{"formula": "MoVPtWSe8", "sg": "P2, monoclinic", "xc": "MN15-L", "calculated band gap [eV]": 0.00}
{"formula": "(11-20)-oriented Au2InSn surface", "sg": "R3m, rhombohedral", "case": "thickness t = 5.9 Å", "xc": "HISS", "calculated band gap [eV]": 0.00}
{"formula": "NbS2", "sg": "P-6m2, hexagonal", "case": "two-dimensional structure, 3-layer stack", "expt.": "bulk NbS2 (phase not stated): band gap = 0 eV (a metal, no gap)", "xc": "HSE06+D3(BJ)", "calculated band gap [eV]": 0.00}
{"formula": "(1 1 0)-oriented MgY2Sc surface", "sg": "P4mm, tetragonal", "case": "thickness t = 7.4 Å", "xc": "DFT (r2SCAN)", "calculated band gap [eV]": 0.00}
{"formula": "LiBaBi", "sg": "P63/mmc", "case": "(11-20) surface, 9.9 Å film", "xc": "vdW-DF-cx", "calculated band gap [eV]": 0.48}
{"formula": "(1 0 0)-oriented CaIrNiP2 surface", "sg": "I-4m2, tetragonal", "case": "thickness t = 7.9 Å", "xc": "hybrid DFT (HSE06)", "calculated band gap [eV]": 0.00}
{"formula": "Na2HgGeS4", "sg": "Fmm2, orthorhombic", "xc": "hybrid DFT (HSE06)", "calculated band gap [eV]": 2.28}
{"formula": "(1 1 0)-oriented IrRh4Al5 surface", "sg": "P4/mmm, tetragonal", "case": "thickness t = 8.4 Å", "xc": "hybrid DFT (HSE06)", "calculated band gap [eV]": 0.00}
{"formula": "(1 1 0)-oriented K2Se5 surface", "sg": "C2/m, monoclinic", "case": "thickness t = 12.3 Å", "xc": "GW (G0W0@r2SCAN)", "calculated band gap [eV]": 2.64}
{"formula": "PdAuSnSb", "case": "(11-20)-oriented film, ~8 Å thick, outermost Sn replaced by Pb", "xc": "optB88-vdW", "calculated band gap [eV]": 0.00}
{"formula": "Mn3Fe4", "sg": "C2/m", "case": "(110) surface, 7.6 Å film", "xc": "DFT (LDA)", "calculated band gap [eV]": 0.00}
{"formula": "(10-10)-oriented MgPb2Se3 surface", "sg": "P-3m1, trigonal", "case": "thickness t = 7.2 Å", "xc": "HSE12", "calculated band gap [eV]": 1.82}
{"formula": "CaZrN2", "sg": "Imma", "xc": "HSE03+SOC", "calculated band gap [eV]": 0.00}
{"formula": "(1 0 1)-oriented HfV2Ga4 surface", "sg": "I4/mmm, tetragonal", "case": "thickness t = 12.0 Å", "expt.": "bulk HfV2Ga4 (I4/mmm): band gap = 0 eV (a metal, no gap)", "xc": "hybrid DFT (HSE06)", "calculated band gap [eV]": 0.00}
{"formula": "Sn3GeS4Se4", "sg": "P222, orthorhombic", "xc": "HSE06+D3(BJ)", "calculated band gap [eV]": 2.45}
{"formula": "(0 1 0)-oriented PtNiGe2 surface", "sg": "P2_1/m, monoclinic", "case": "thickness t = 9.0 Å", "xc": "DFT (r2SCAN)", "calculated band gap [eV]": 0.00}
{"formula": "(1 1 0)-oriented Pt3Ni7 surface", "sg": "Pmm2, orthorhombic", "case": "thickness t = 6.3 Å", "xc": "HISS", "calculated band gap [eV]": 0.00}
{"formula": "(11-20)-oriented TiNb2Ru3 surface", "sg": "P-3m1, trigonal", "case": "thickness t = 6.6 Å", "xc": "HSE12", "calculated band gap [eV]": 0.00}
{"formula": "SrVSbO6", "sg": "Cm, monoclinic", "xc": "GW (G0W0@HSE06)", "calculated band gap [eV]": 4.39}
{"formula": "PtAg3Zn4", "sg": "P4/mmm, tetragonal", "xc": "hybrid DFT (HSE06)", "calculated band gap [eV]": 0.00}
{"formula": "(0 1 0)-oriented CaTa2O6 surface", "sg": "C2/m, monoclinic", "case": "thickness t = 3.8 Å", "expt.": "bulk CaTa2O6 (phase not stated): band gap = 4.0 eV", "xc": "r2SCAN+D3(BJ)-ATM", "calculated band gap [eV]": 3.91}
{"formula": "Hf2TiSe2Te4", "sg": "C2/m", "xc": "HSE06+D3(BJ)", "calculated band gap [eV]": 0.00}
{"formula": "(1 0 0)-oriented TbNi2P2 surface", "sg": "I4/mmm, tetragonal", "case": "thickness t = 5.7 Å", "xc": "PBEsol+DMFT", "remark": "4f levels left out", "calculated band gap [eV]": 0.00}
{"formula": "(1 0 0)-oriented Zn2TaN3 surface", "sg": "Cmc2_1, orthorhombic", "case": "thickness t = 14.6 Å", "expt.": "Zn2TaN3 (alloy, P63mc): band gap = 2.4 eV (film, UV-Vis absorption)", "xc": "DFT-PBEsol", "calculated band gap [eV]": 2.12}
{"formula": "PdAg5", "sg": "Cmmm, orthorhombic", "xc": "r2SCAN+SOC", "calculated band gap [eV]": 0.00}
{"formula": "(1 1 0)-oriented RhAl4Ge surface", "sg": "I4_1/amd, tetragonal", "case": "thickness t = 6.3 Å", "xc": "DFT-PBEsol", "calculated band gap [eV]": 0.00}
{"formula": "MoIr5Al4", "sg": "P4/mmm", "xc": "hybrid DFT (HSE06)", "calculated band gap [eV]": 0.00}
{"formula": "Ta2CoSi2", "sg": "Immm, orthorhombic", "xc": "mBEEF", "calculated band gap [eV]": 0.00}
{"formula": "(10-11)-oriented La4ZnAl2 surface", "sg": "R-3m, rhombohedral", "case": "thickness t = 13.4 Å", "xc": "HISS", "calculated band gap [eV]": 0.00}
{"formula": "(1 0 0)-oriented Ti2Pt surface", "sg": "I4/mmm, tetragonal", "case": "thickness t = 7.8 Å", "xc": "rev-vdW-DF2", "calculated band gap [eV]": 0.00}
{"formula": "(1 0 0)-oriented La2NBi surface", "sg": "P4/nmm, tetragonal", "case": "thickness t = 7.2 Å", "xc": "r2SCAN+SOC", "calculated band gap [eV]": 0.00}
{"formula": "TiTa2", "sg": "I4/mmm", "case": "(110) surface, 9.3 Å film", "xc": "DFT (r2SCAN)", "calculated band gap [eV]": 0.00}